Simulation summary

Crystal  Symmetry  Case  Functional  Remark  Result  measured
Mg3PH3  Pm-3m  -  WC  -  electron effective mass m* 0.28 m_e  -
Nb3Al3C5  P63/mmc  -  DFT-PBEsol  -  cell volume per atom 11.1 Å³ per atom  -
Pb4SnSe5  R-3m  -  DFT-PBEsol  -  cell length a 4.293 Å; unit-cell parameter c 52.61 Å; ρ 7.965 g/cm^3; mean nearest-neighbour distance 3.029 Å; minimum first-shell distance around Se 2.988 Å; largest Se–ligand distance in the first coordination shell 3.053 Å  -
BiTaSe4  C2/c  -  DFT-PBE  -  formation enthalpy -0.48 eV/atom  -
GaAlB2N4  Cm  -1.5% uniaxial strain along [001]  PBE0@PBE  -  theoretical band-gap energy 6.13 eV  -
CuH4NiO4  P-1  -  rVV10  doubtful  electron effective mass m* 2.24 m_e  -
Ba2ZrNbO6  P4/mmm  started as P4/mmm  DFT-PBE  -  density of electronic states g(E) within roughly 0.2 eV on either side of the Fermi level 0.234 states/eV per atom  -
CuAgAl2Se4  I-4  -2% biaxial strain in the (001) plane  MACE-MPA-0+D3(BJ) (machine-learned potential)  -  E_strain 3.296 meV atom⁻¹; average in-plane stress (tensile positive) -1.204 GPa  -
SnSi3O8  P3  -  hybrid DFT (HSE06)  -  theoretical band-gap energy 5.33 eV  -
SrSi  Pnma  -  DFT-PBEsol  -  cell volume per atom 26.6 Å³ per atom  SrSi (Cmcm): volume 27.64 Å³/atom (diffraction)
cubic PbTiO3  -  started as Pm-3m  DFT-PBE  doubtful: it includes the strain energy of another functional's geometry  formation enthalpy -2.24 eV/atom  PbTiO3 (distorted CaTiO3 type, P4mm): formation enthalpy -286.5 kcal/mol (298 K)
SnPt2S6  P-31m  -2% biaxial strain in the (0001) plane  GW (G0W0 from PBE)  -  theoretical minimum vertical band gap 2.035 eV  -
LiGaS2  P3m1  -  DFT-PBE  -  cell volume per atom 20.8 Å³ per atom  LiGaS2 (Pna21): volume 20.01 Å³/atom (diffraction)
HfTaV2Si4  Pmmm  -  revPBE  doubtful: it includes the strain energy of another functional's geometry  formation enthalpy -0.26 eV/atom  -
TiSiC2  P3m1  -  RPBE  -  electron effective mass m* 2.60 m_e  -
GeBiInSe4  I-4m2  -  PET-OMAD-S (machine-learned potential)  -  lowest optical-branch frequency at the BZ center (negative for an imaginary mode) -97.67 cm⁻¹  -
RbTe2Se6  R-3m  at 1 GPa  DFT (r2SCAN)  -  cell length a 9.391 Å; unit-cell parameter c 23.94 Å; ρ 4.437 g/cm^3; mean nearest-neighbour distance 2.704 Å; minimum first-shell distance around Te 2.673 Å; largest Te–ligand distance in the first coordination shell 2.994 Å  -
WNbSi2  R-3m  -  PET-OMat-S (machine-learned potential)  -  lowest optical-branch frequency at the BZ center (negative for an imaginary mode) 75.74 cm⁻¹  -
GaS  -  sheet, on the lattice of GaSe  HSE03  -  theoretical minimum vertical band gap 2.118 eV  -
ZrNi2  Fd-3m  at 6 GPa  AM05  -  density of electronic states g(E) within roughly 0.2 eV on either side of the Fermi level 1.015 states/eV per atom  -
SnGeTe2  Pmn21  -1.5% biaxial strain in the (010) plane  DFT-PBE  doubtful  density of electronic states g(E) within roughly 0.2 eV on either side of the Fermi level 0.040 states/eV per atom  -
TcNBr  P-6m2  -  DFT-PBE  -  density of electronic states g(E) within roughly 0.2 eV on either side of the Fermi level 0.805 states/eV per atom  -
Lu2TaNbO8  P2  -2.25% uniaxial strain along [100]  MACE-MPA-0+D3(BJ) (machine-learned potential)  -  E_strain 5.373 meV atom⁻¹; axial stress under uniaxial loading (tensile positive) -6.321 GPa  -
LaBiAl2O6  P4/mmm  -  SevenNet-0 (machine-learned potential)  without LO-TO splitting  top zone-centre optical mode 680 cm⁻¹  -